Computed values

[HSE06] Rb2AuH5 [I4mm], +1.2% biaxial strain in the (001) plane (remark: without LO-TO splitting): highest zone-center phonon frequency = 2090 cm-1
[LDA] CsCuC2 [P4/mmm] (remark: without LO-TO splitting): highest zone-center phonon frequency = 1997 cm-1; vs measured: CsCuC2 (P42/mmc): highest zone-centre phonon = 1945 cm⁻¹ (powder, Raman)
[PBEsol] Ba2CdO3 [C2/c, monoclinic] (remark: without LO-TO splitting): highest zone-center phonon frequency = 554 cm-1
[optB88-vdW] RuPt [P4/mmm], +1.8% shear strain between [100] and [001] (remark: without LO-TO splitting): highest zone-center phonon frequency = 201 cm-1